Simulation summary

Within r2SCAN+rVV10, STe$_{3}$Ti$_{2}$ (C2/m, #12) is found to have a volume of 25.8 Å³/atom.

Within DFT-r2SCAN, RhSbZn (F$\bar{4}$3m, #216) is found to have a volume of 18.7 Å³/atom.

Within DFT-r2SCAN, As$_{2}$Ba$_{9}$Se$_{6}$ (Pnnm, #58) is found to have a volume of 38.1 Å³/atom.

Al$_{2}$Li$_{2}$Ni$_{9}$O$_{24}$Zn$_{11}$ (P$\bar{3}$m1, #164) was studied in r2SCAN+U, where its volume equals 9.3 Å³/atom.

Within DFT-r2SCAN, AlNaO$_{2}$ (P4$_{1}$2$_{1}$2, #92) is found to have a volume of 12.4 Å³/atom.

Ge$_{64}$Pd (R$\bar{3}$m, #166) was studied in DFT-r2SCAN, where its volume equals 22.8 Å³/atom.

Within DFT-r2SCAN, GdIn$_{7}$SSe$_{19}$ (P2$_{1}$, #4) is found to have a volume of 30.5 Å³/atom.

AlPt$_{5}$Si (P4/mmm, #123) was studied in DFT-r2SCAN, where its volume equals 15.1 Å³/atom.

Within r2SCAN+rVV10, Cu$_{4}$Ga$_{2}$GeS$_{8}$Zn (P$\bar{4}$2m, #111) is found to have a volume of 18.3 Å³/atom.

Co$_{2}$Nb$_{10}$Pt$_{3}$ (Pmn2$_{1}$, #31) was studied in DFT-r2SCAN, where its volume equals 16.4 Å³/atom.

B2 MgTl was studied in DFT-r2SCAN, where its volume equals 23.9 Å³/atom. As measured, it has a volume of 23.88 Å³/atom (diffraction).

Within DFT-r2SCAN, Al$_{3}$La$_{2}$Ru (P6$_{3}$/mmc, #194) is found to have a volume of 21.2 Å³/atom.

Within DFT-r2SCAN, Fe$_{2}$Ga$_{5}$Si (Pnnm, #58) is found to have a volume of 15.3 Å³/atom.

NiAl2GeO6 (P-3m1) was studied in r2SCAN+U, where its volume equals 9.7 Å³/atom.

Within DFT-r2SCAN, Bi$_{11}$InPd$_{6}$ (C2, #5) is found to have a volume of 26.0 Å³/atom.

Within r2SCAN+rVV10, Al$_{2}$Ir$_{4}$Sb$_{3}$Ta$_{3}$ (Fmm2, #42) is found to have a volume of 19.1 Å³/atom.

BaCrF6 (R-3m) was studied in DFT-HSE06, where its volume equals 14.2 Å³/atom. In experiments on BaCrF6 (R-3m), the volume is 13.83 Å³/atom (diffraction).

OOs$_{2}$SnTi$_{3}$ (Fd$\bar{3}$m, #227) was studied in DFT-r2SCAN, where its volume equals 14.6 Å³/atom.

As$_{5}$Si$_{5}$Ti$_{4}$W (P4/n, #85) was studied in DFT-r2SCAN, where its volume equals 15.5 Å³/atom.

Within DFT-r2SCAN, Mg3Cd4S7 (P63) is found to have a volume of 24.1 Å³/atom.

NbOsTaW (F$\bar{4}$3m, #216) was studied in DFT-r2SCAN, where its volume equals 16.3 Å³/atom.

IrPSi (Pmn2$_{1}$, #31) was studied in DFT-r2SCAN, where its volume equals 15.2 Å³/atom.

Mg$_{4}$Se$_{3}$Te (Pmn2$_{1}$, #31) was studied in r2SCAN+rVV10, where its volume equals 27.7 Å³/atom.

Within DFT (LDA), La2Pt6Si (P4mm) is found to have a volume of 17.9 Å³/atom.